Calculated properties

| formula | symmetry | system | method | atomic volume [Å^3/atom] | experimental value |
|---|---|---|---|---|---|
| Hf₂RhCu₃ | #99 | - | DFT-r2SCAN | 15 | - |
| Cu₂Ga₂S₃Se | #8 | - | r²SCAN+rVV10 | 18 | - |
| MoW₃N₈ | #187 | - | DFT-HSE06 | 9 | - |
| cyclohexaselenium (Se) | - | 2 GPa | DFT (LDA) | 22 | Se (R-3) at ambient pressure: volume = 27.51 Å³/atom (diffraction) |
| Hf₂GeS₄Se₂ | #8 | ε_[010] = -1%, uniaxial | r²SCAN+D3(BJ) | 23 | - |
| Sr6SeTe5 | C2/m | - | DFT-r2SCAN | 37 | - |
| Ta8Pd | I4/mmm | at 3 GPa | r²SCAN+SOC | 17 | - |
| SiC | #187 | 3 GPa | BEEF-vdW | 13 | SiC (R3m) at ambient pressure: volume = 10.33 Å³/atom (diffraction) |